Q: What does HSE06 hybrid DFT give for Ti substituting for Nb in Ba2FeNbO6 in P4/mmm (1 in 4) (remark: not the ground state; doubtful: it includes the strain energy of another functional's geometry)?
A: The energy of substitution is 0.4 eV.

Q: What does rMS-RPBEl give for orthorhombic lanthanum scandate?
A: The calculated largest gap near EF is 4.369 eV and the calculated E_gap (HOMO-LUMO) is 4.369 eV.
In the lab, LaScO3 (Pnma) shows a band gap of 6.0 eV (onset of optical conductivity).

Q: What does r2SCAN+SOC give for a Sn_As center in Rb4PtAs2 in R-3m (1 out of 8) (remark: doubtful: it includes the strain energy of another functional's geometry)?
A: The energy of substitution is 1.2 eV.

Task: estimate the r2SCAN meta-GGA result for a Vac_Co⁰ center in dolomite-type CaCoC2O6 (supercell of 40 atoms).
Answer: mean outward relaxation of the nearest neighbours around the defect 0.196 Å and displacement d_max of the most displaced host atom 0.300 Å